Calculated properties

[DFT-HSE06] zinc-blende SrO (space group F-43m) (remark: doubtful: two programs disagree under PBEsol): calculated band gap Eg = 3.87 eV; vs experimental value: SrO (Fm-3m): band gap = 5.8 eV
[GW (G0W0 from r2SCAN)] Cd6S2SeTe3 (space group Cm, No. 8), (001) biaxial strain, ε = +2%: calculated band gap Eg = 1.23 eV
[optB88-vdW] TaCo (space group Pm-3m, No. 221) (remark: not the ground state): calculated band gap Eg = 0.00 eV
[DFT-r2SCAN] TaCo5Al4 (space group P4/mmm), at 12 GPa: calculated band gap Eg = 0.00 eV
[HISS] TiAu3 (space group Pm-3m, No. 221): calculated band gap Eg = 0.00 eV
[PBE0] Rb2FeO4 (space group Cmcm): calculated band gap Eg = 3.99 eV
[DFT-HSE06] Mn5Fe2Ni7 (space group P4/mmm, No. 123), +3.6% biaxial strain in (001), no Poisson relaxation: calculated band gap Eg = 0.00 eV
[AM05] beta-HgS (space group F-43m, No. 216), +3.6% axial strain in the [110] direction: calculated band gap Eg = 0.00 eV; vs experimental value: HgS (F-43m): optical gap = 0.54 eV (film, absorption edge from transmission and reflection)
[TM] γ-TeO2: calculated band gap Eg = 3.14 eV; vs experimental value: TeO2 (α, P41212): optical gap = 3.75 eV
[DFT-HSE06] Mg3Sc2O6 (space group R3m, No. 160), constrained to the Mg3Ga2O6 lattice: calculated band gap Eg = 4.28 eV
[DFT-HSE06] InB2N2P (space group P3m1): calculated band gap Eg = 0.00 eV
[DFT-r2SCAN] L12 FePd3 (space group Pm-3m, No. 221), external pressure of 7.5 GPa: calculated band gap Eg = 0.00 eV; vs experimental value: FePd3 (Pm-3m) at ambient pressure: band gap = 0 eV (a metal, no gap)
[BLYP] Li2CdGeS3Se (space group Cm, No. 8): calculated band gap Eg = 1.94 eV
[evGW0@r2SCAN] Mg2Ti2Ir2InAl (space group P-4m2, No. 115), +1% biaxial strain in (001), no Poisson relaxation: calculated band gap Eg = 1.23 eV
[DFT-HSE06] Y6ScGaN8 (space group P2/m, No. 10): calculated band gap Eg = 1.32 eV
[DFT-PBEsol] Bi3O (space group P63/mcm, No. 193): calculated band gap Eg = 0.00 eV
[DFT-HSE06] Ba2LaTaO6 (space group P21/c, No. 14), shear strain of +2.25% between the [001] and [010] directions: calculated band gap Eg = 5.08 eV
[optB88-vdW] C7H5Cl2NO2 (space group P-1, No. 2): calculated band gap Eg = 2.58 eV
[BEEF-vdW] GaAlSe3 (space group Cmc21, No. 36) (remark: doubtful: it relaxed to a cell whose proportions differ from the given one's by over 8%): calculated band gap Eg = 1.06 eV
[DFT-r2SCAN] Re3Si (space group Fm-3m, No. 225), constrained to the Ti3Si lattice: calculated band gap Eg = 0.00 eV
[DFT-HSE06] Fe5CoPd2Ni2 (space group P4/mmm, No. 123) (remark: doubtful: it relaxed to a cell whose proportions differ from the given one's by over 8%): calculated band gap Eg = 0.00 eV
[r2SCAN0] Cs3ReO4 (space group I-42m, No. 121): calculated band gap Eg = 4.02 eV
[SCAN+rVV10] HfTi4Se5Te5 (space group P3m1, No. 156): calculated band gap Eg = 0.00 eV
[rSCAN] Ba3Sc2HfO9 (space group P-3m1, No. 164), (0001) biaxial strain, ε = +1%: calculated band gap Eg = 0.00 eV
[optB88-vdW] ZnNi3 (space group I4/mmm, No. 139), constrained to the NbNi3 lattice: calculated band gap Eg = 0.00 eV
[r2SCANh] In3Ga2As5 (space group C2), +1.2% biaxial strain in the (100) plane: calculated band gap Eg = 0.66 eV
[HSE06+D3] C4S6 (space group P21/c, No. 14): calculated band gap Eg = 2.54 eV
[HSE12s] ZrMnZn3Hg (space group R3m, No. 160), +2.4% axial strain in the [0001] direction: calculated band gap Eg = 0.00 eV
[N12-SX] Mg3La4Sn (space group R-3m, No. 166): calculated band gap Eg = 0.00 eV
[evGW0@r2SCAN] C16H2Br2F10N4 (space group P-1, No. 2), external pressure of 4 GPa: calculated band gap Eg = 4.05 eV
[DFT-PBEsol] Na2ScCoO4 (space group P2/m, No. 10): calculated band gap Eg = 0.55 eV
[BLYP] RhPd5 (space group Cmmm, No. 65): calculated band gap Eg = 0.00 eV